crystal; symmetry; case; theory; remark; mean atomic volume [Å3/atom]; experimental value
FrKBr2; R-3m; -; PBEsol; -; 41.8; -
RbYS2; P63/mmc; -; SOGGA; -; 26.1; RbYS2 (R-3m): volume 26.95 Å³/atom (302 K, diffraction)
SnTi4GeAs2Te4; I-42m, tetragonal; at a pressure of 1.5 GPa; rVV10; -; 21.0; -
SnHfSe4; C2/m, monoclinic; -; optPBE-vdW; -; 27.2; -
NiPbO3; R-3; -; HISS; doubtful: it relaxed to a cell whose proportions differ from the given one's by over 8%; 16.0; -
ZrHf2CN2; P3m1, trigonal; -; rev-vdW-DF2; -; 12.0; -
Li2KCsSe2; P4mm, tetragonal; -; PET-MAD-S 1.6 (machine-learned potential); -; 27.6; -
Bi2SSe2; Pnnm; -; r2SCAN; -; 30.5; -
Ti4Se5; I4/m, tetragonal; -; HSE06; -; 18.4; -
LiCuInAlSe4; I-4; -; PBEsol+D3; -; 22.6; -
AuCuBa2O4; P4/mmm, tetragonal; -; MACE-MPA-0 (machine-learned potential); -; 17.6; -
ordered In0.5Al0.5Sb; P3m1, trigonal; (0001) plane strained biaxially by -1.5%; PET-OMat-S (machine-learned potential); -; 32.5; -